antifluorite K<sub>2</sub>Te, +5.4% shear strain between [001] and [110] by GW (G0W0@PBE) -> calculated bandgap energy 3.58 eV
SiGe [I-4m2] by HSE06@PBE -> calculated bandgap energy 1.03 eV; vs experiment: Si0.5Ge0.5 (alloy, amorphous): optical gap = 1.43 eV (film, hydrogenated a-Si,Ge:H, about 50 at.% Ge, magnetron sputtered, Tauc plot)
hexagonal TaN (tantalum nitride) [#186], on the lattice of WN by LDA (VWN) -> calculated bandgap energy 0.16 eV; vs experiment: unstrained TaN (ε, hexagonal B35): band gap = 0 eV (a metal, no gap)
rhombohedral CrRuO3 [No. 161] by PBEsol+U (remark: not the ground state) -> calculated bandgap energy 0.00 eV
Nd2Hf2O7 [Fd-3m] by DFT-PBE -> calculated bandgap energy 0.59 eV; vs experiment: band gap = 5.0 eV (single crystal, ultraviolet absorption)
trigonal CdGeNAs [#156] by DFT-PBE -> calculated bandgap energy 0.00 eV
tetragonal TiBrCl [#129] by WC -> calculated bandgap energy 0.75 eV
tetragonal W<sub>4</sub>TaGeSi<sub>9</sub> [#107], +1% biaxial strain in the (001) plane by DFT-PBE -> calculated bandgap energy 0.00 eV
orthorhombic intermetallic Fe<sub>2</sub>CoNi<sub>5</sub> [#47] by WC -> calculated bandgap energy 0.00 eV
monoclinic MgCd<sub>3</sub>Zn<sub>4</sub>O<sub>8</sub> (magnesium cadmium zinc oxide) [#6], +2.25% uniaxial strain along [001] by PBE+D3 -> calculated bandgap energy 0.34 eV
trigonal Ga<sub>4</sub>Se<sub>3</sub>S [#156] by PBEsol+D3 -> calculated bandgap energy 0.72 eV
monoclinic intermetallic TiNbAl<sub>4</sub> [#3] by optB86b-vdW -> calculated bandgap energy 0.00 eV
rhombohedral intermetallic TaCu [#166], +1.5% biaxial strain in the (0001) plane by DFT-PBEsol -> calculated bandgap energy 0.00 eV
tetragonal Sr<sub>2</sub>SbF [#123] by DFT-PBEsol -> calculated bandgap energy 0.00 eV
c-BAs by DFT-PBE -> calculated bandgap energy 1.22 eV; vs experiment: band gap = 1.81 eV (cubic)
trigonal Mo<sub>2</sub>S<sub>3</sub>Se [#156], -3% biaxial strain in the (0001) plane by GW (G0W0@LDA) (remark: doubtful) -> calculated bandgap energy 1.35 eV; vs experiment: Mo2S3Se (alloy, P63/mmc): optical gap = 1.79 eV (1 layer, photoluminescence)